Task: estimate the HSE03 result for Hf4N2AsSb (space group P-6m2).
Answer: electronic density of states near the Fermi level (within about 0.2 eV) 0.276 states/eV per atom

Task: estimate the PBEsol result for RbVCl₃ (space group P6₃/mmc) (in the CsVCl₃ lattice).
Answer: electronic density of states near the Fermi level (within about 0.2 eV) 0.110 states/eV per atom, spin polarisation of the electronic states near the Fermi level -5.99 % and maximum spin magnetic moment on a single atom 2.014 Bohr magnetons
In experiments on unstrained RbVCl3 (P63/mmc), the ordered moment is 2.31 μB (for V, neutron diffraction).

Task: estimate the HSE12s result for Y₂FeZnC (space group P4/mmm).
Answer: electronic density of states near the Fermi level (within about 0.2 eV) 0.385 states/eV per atom, G_VRH 70.23 GPa, isotropic Young's modulus in the Voigt–Reuss–Hill (VRH) scheme 173.4 GPa, C11 242.2 GPa, C12 11.67 GPa and C13 33.17 GPa

Q: What does AM05 give for Sr2Au (space group Cmce) (on the lattice of Ba2Au) (remark: doubtful: it relaxed to a cell whose proportions differ from the given one's by over 8%)?
A: The electronic density of states near the Fermi level (within about 0.2 eV) is 0.684 states/eV per atom.

Task: estimate the PBEsol result for HfRuRhGa (space group F-43m) (+3% biaxial strain in the (001) plane).
Answer: electronic density of states near the Fermi level (within about 0.2 eV) 0.139 states/eV per atom, strain-induced change in total energy 30.16 meV/atom and average in-plane stress (tensile positive) 10.48 GPa

Q: What does rVV10 give for Ga₃NPSb (space group P3m1)?
A: The electronic density of states near the Fermi level (within about 0.2 eV) is 0.168 states/eV per atom.

Q: What does r2SCAN give for MoAs (space group P6̄m2) (-1% [0001] uniaxial strain)?
A: The electronic density of states near the Fermi level (within about 0.2 eV) is 0.447 states/eV per atom, the mean Fermi speed is 5.463 10⁵ m/s, the direction-averaged ωp is 4.921 eV, the in-plane Drude plasma frequency is 4.670 eV, the Drude plasma energy ħω_p along the c axis is 5.388 eV and the direction-averaged ρλ is 12.71 10⁻¹⁶ Ω m².

Q: What does r2SCAN give for Ti₃AlC (space group Pm3̄m)?
A: The electronic density of states near the Fermi level (within about 0.2 eV) is 0.568 states/eV per atom, the G_VRH is 107.3 GPa, the isotropic Young's modulus in the Voigt–Reuss–Hill (VRH) scheme is 263.7 GPa, the C11 is 335.2 GPa, the C12 is 75.13 GPa and the C44 is 94.38 GPa.
When it is measured, the shear modulus is 83.4 GPa (powder) and the Young's modulus is 208.9 GPa (powder).

Q: What does PBEsol give for Nb₃W₃AlSn (space group R3)?
A: The electronic density of states near the Fermi level (within about 0.2 eV) is 0.539 states/eV per atom, the G_VRH is 102.8 GPa, the isotropic Young's modulus in the Voigt–Reuss–Hill (VRH) scheme is 266.5 GPa, the C11 is 349.3 GPa, the C12 is 142.4 GPa and the C13 is 163.4 GPa.

Q: What does LDA give for WNb₂Rh₃ (space group P4/mmm)?
A: The electronic density of states near the Fermi level (within about 0.2 eV) is 0.778 states/eV per atom.

Task: estimate the r2SCAN result for W4Mo (space group Fmmm) (+2.4% uniaxial strain along [010]).
Answer: electronic density of states near the Fermi level (within about 0.2 eV) 0.441 states/eV per atom, strain-induced change in total energy 10.67 meV/atom and stress along the uniaxial loading direction (positive for tension) 9.098 GPa

Q: What does WC give for 2H-Ag?
A: The electronic density of states near the Fermi level (within about 0.2 eV) is 0.284 states/eV per atom and the mean Fermi speed is 13.39 10⁵ m/s.